Calculated properties

According to MACE-MPA-0 (machine-learned potential), Cd2InKTe4 (I-42m) has a bulk modulus B_0 of 22 GPa.
At the optB86b-vdW level, rock-salt InP (uniaxial strain ε = -2.25% along [111]) (remark: without LO-TO splitting) shows a highest Γ-point phonon frequency of 169 cm^-1. Experimentally, unstrained InP (zinc blende, F-43m) has a highest zone-centre phonon of 305 cm⁻¹ (single crystal, 300 K, Raman scattering).